When trigonal Ba<sub>3</sub>TiSn<sub>2</sub>O<sub>9</sub> in P-3m1, #164 is calculated with SevenNet-l3i5 (machine-learned potential), the bulk modulus B<sub>0</sub> is 147 GPa.
We ran MACE-MPA-0 (machine-learned potential) on rhombohedral ordered EuGa<sub>0.5</sub>Al<sub>1.5</sub> in R-3m, #166 (biaxial ε<sub>∥</sub> = -2.25%, (0001) plane) and found that its strain energy is 9.533 meV atom⁻¹ and its ⟨σ<sub>∥</sub>⟩ (tension positive) is -3.252 GPa.
We ran GGA-PBE on hexagonal LaIr<sub>3</sub>Si<sub>2</sub> in P6/mmm, #191 (biaxial ε<sub>∥</sub> = -3%, (0001) plane) and found that its atomic volume is 16.4 Å3/atom.
When monoclinic FeCo<sub>2</sub>NiB<sub>4</sub> in Pm, #6 is calculated with GGA-PBE, the cell parameter a is 3.933 Å, the unit-cell parameter b is 3.035 Å, the c-axis length is 5.249 Å, the volumetric mass density is 7.307 g/cm³, the mean nearest-neighbour distance is 1.958 Å and the angle β between the conventional lattice vectors a and c is 90.83 degrees.
We ran GGA-PBEsol on monoclinic RhCoAl<sub>2</sub> in C2/m, #12 (remark: not the ground state) and found that its density of electronic states g(E) within roughly 0.2 eV on either side of the Fermi level is 0.768 states/eV per atom, its average band velocity magnitude at E<sub>F</sub> is 3.685 10⁵ m/s, its spin polarization near the Fermi level is -6.19 %, its Voigt–Reuss–Hill shear modulus is 71.09 GPa, its Hill Young's modulus E<sub>H</sub> is 187.0 GPa and its largest local magnetic moment (spin contribution) is 0.591 μ_B.
When trigonal ordered MgS<sub>0.5</sub>Se<sub>0.5</sub> in P3m1, #156 is calculated with PBE+D3, the one-third of the trace of the high-frequency dielectric tensor is 4.371.
When Y2PbSnO6 in R32 is calculated with r²SCAN, the harmonic mean of the directional hole effective masses is 2.799 m0.
When NbSiC2 in P3m1 (-1.5% uniaxial strain along [1-100]) is calculated with GGA-PBEsol, the cell parameter a is 3.154 Å, the c-axis length is 16.56 Å, the volumetric mass density is 5.016 g/cm³, the mean nearest-neighbour distance is 1.947 Å, the shortest center-to-vertex distance in the Nb coordination polyhedron is 2.028 Å and the longest Nb bond length in the first coordination shell is 2.163 Å.
We ran HSE06@PBE on monoclinic Mg<sub>2</sub>CdZnO<sub>4</sub> in Pm, #6 and found that its theoretical band gap E<sub>g</sub> is 2.67 eV.
We ran PBE0 on rhombohedral BiCrO<sub>3</sub> in R32, #155 (under uniaxial strain of -2% in the [0001] direction) and found that its largest local magnetic moment (spin contribution) is 2.469 μ_B. Measurements on unstrained BiCrO3 (C2/c) find an ordered moment of 2.55 μB (for Cr, by neutron diffraction).
When trigonal ordered In<sub>0.5</sub>Ga<sub>0.5</sub>N in P3m1, #156 (biaxial ε<sub>∥</sub> = +2%, (0001) plane) is calculated with SevenNet-l3i5 (machine-learned potential), the atomic volume is 14.3 Å3/atom.
When tetragonal W<sub>6</sub>RhPt in P4/mmm, #123 is calculated with GGA-PBEsol, the density of electronic states g(E) within roughly 0.2 eV on either side of the Fermi level is 0.868 states/eV per atom.
We ran GGA-PBE on Hf3TiC4 in Pmmm (+2% biaxial strain in the (001) plane) and found that its density of electronic states g(E) within roughly 0.2 eV on either side of the Fermi level is 0.141 states/eV per atom.
When Cs2NaInCl6 in Fm-3m (+1.6% biaxial strain in the (001) plane, other dimensions held) is calculated with PET-OMAD-S+D3(BJ) (machine-learned potential), the strain energy is 2.632 meV atom⁻¹ and the ⟨σ<sub>∥</sub>⟩ (tension positive) is 0.909 GPa.
When RuHfCa2O6 in I4/m, tetragonal is calculated with GGA-PBEsol, the net magnetic moment μ is 0.20 μ_B/atom.
We ran PET-MAD-S 1.6 (machine-learned potential) on Pb2SnTiS6 in Amm2 (at 1 GPa) and found that its atomic volume is 26.8 Å3/atom.